Simulation summary

When BaSrPb2O6 (space group Imm2) is calculated with MACE-MPA-0 (machine-learned potential), the atomic volume is 15.9 A^3/atom.
When NbPt2S5Se (space group P3m1) is calculated with TM, the D(E) averaged from about 0.2 eV below to about 0.2 eV above EF is 0.270 states/eV per atom.
When LiLuOS (space group P4/nmm) is calculated with PET-MAD-S 1.6+D3(BJ) (machine-learned potential), the frequency of the lowest Γ-point optical mode (negative values denote imaginary frequencies) is 54.64 cm-1, the mean κ_lat (T = 300 K) is 9.045 W/(m·K), the lattice thermal conductivity perpendicular to the c axis at 300 K is 11.68 W/(m·K), the κph ∥ c at 300 K is 3.769 W/(m·K) and the Tr(κL)/3 at 300 K with zero isotopic mass variance is 9.286 W/(m·K).
We ran EAM (force field) on β-TiCu3 (ε_[100] = -0.5%, uniaxial) and found that its atomic volume is 13.2 A^3/atom.
Experimentally, unstrained GeO2 (P42/mnm) has an electronic permittivity of 4.4 (along c). Experimentally, unstrained GeO2 (amorphous) has a refractive index of 1.6. When α-PbO2-type GeO2 (space group Pbcn) (+4.5% shear strain between [010] and [100]) is calculated with r²SCAN+D3(BJ)-ATM, the frequency of the lowest Γ-point optical mode (negative values denote imaginary frequencies) is 195.8 cm-1, the ε∞ (isotropic average) is 4.094 and the orientationally averaged refractive index in the long-wavelength limit is 2.023.
Experiment gives AgInSe2 (R-3m) a = 3.947, c = 19.884 Å (α-NaFeO2 type, 300 K, high-pressure phase, metastable at 1 bar). Experiment gives AgInSe2 (chalcopyrite, I-42d) a density of 5.82 g/cm³ (298 K). When AgInSe2 (silver indium selenide) (space group R-3m) is calculated with r2SCAN meta-GGA, the lattice parameter along the a axis is 3.963 Å, the c is 19.90 Å, the calculated density is 7.005 g/cm3, the average nearest-neighbor distance is 2.805 Å, the shortest Se–X distance (X in the first shell) is 2.784 Å and the longest center-to-vertex distance in the Se coordination polyhedron is 2.869 Å.
When TiSn2Se6 (space group P-31m) is calculated with HSE06+D3(BJ), the elastic constant C44 is 14.46 GPa and the VRH Poisson's ratio is 0.255.
When HfZr2PbO8 (space group I-42m) (at a pressure of 2.5 GPa) is calculated with r2SCAN meta-GGA, the total (electronic + ionic) dielectric constant is 62.4.